Calculations on Au3C (space group No. 166) with DFT-PBEsol yield a near-Fermi-level density of states (DOS, window half-width ≈ 0.4 eV) of 0.436 states/eV per atom, a Voigt–Reuss–Hill shear modulus of 20.51 GPa, a Hill-averaged Young's modulus of 58.49 GPa, a maximum zone-centre phonon frequency ω_max of the modelled cell of 586.9 cm⁻¹ and a ν_VRH of 0.426.
Calculations on NaLiMgS2 (space group P3m1) with DFT-r2SCAN yield a cell length a of 4.049 Å, a c lattice constant of 6.807 Å, a density ρ of 2.033 g/cm³ and a nearest-neighbor distance averaged over all atoms of 2.501 Å.
Calculations on Ir2Cd3 (space group No. 164) (keeping the Ir2In3 lattice) with DFT-HSE06 yield a near-Fermi-level density of states (DOS, window half-width ≈ 0.2 eV) of 0.383 states/eV per atom.
Calculations on Ba6Se3Te2S (space group No. 12) with DFT-PBEsol yield a mean clamped-ion dielectric constant of 5.728 and a directionally averaged long-wavelength refractive index of 2.393.
Calculations on Pb4SeS2Te (space group No. 12) with DFT-HSE06 yield a calculated bandgap energy of 0.9 eV.
With WC, we obtain for Mg4SiGeO8 (space group No. 216) (remark: doubtful: it includes the strain energy of another functional's geometry) a ΔH_f of -2.6 eV per atom.
Experiment gives CaMg2Sb2 (P-3m1) at ambient pressure a volume of 28.51 Å³/atom (diffraction). With DFT-PBEsol, we obtain for CaMg2Sb2 (space group No. 164) (2 GPa) a volume per atom of 27 Å³/atom.
With r2SCAN+SOC, we obtain for Ta3W2Mo (space group No. 65) a volume per atom of 17 Å³/atom.
With DFT-r2SCAN, we obtain for Ti10AlGa (space group C2/m) a near-Fermi-level density of states (DOS, window half-width ≈ 0.4 eV) of 1.180 states/eV per atom, a maximum zone-centre phonon frequency ω_max of the modelled cell of 306.4 cm⁻¹ and an alloy formation enthalpy from the Cmmm parent compounds Ti5Al and Ti5Ga of 0.905 meV per atom.
With DFT-r2SCAN, we obtain for MgCd2HgTe4 (space group No. 6) a ΔH_f of -0.6 eV per atom.
With DFT-PBEsol, we obtain for SmIr2Sn2 (space group No. 139) a total magnetic moment per atom of 1.2 Bohr magnetons per atom.
With DFT-r2SCAN, we obtain for ScAl2N3 (space group No. 119) (uniaxial strain ε = -2.25% along [100]) a volume per atom of 12 Å³/atom.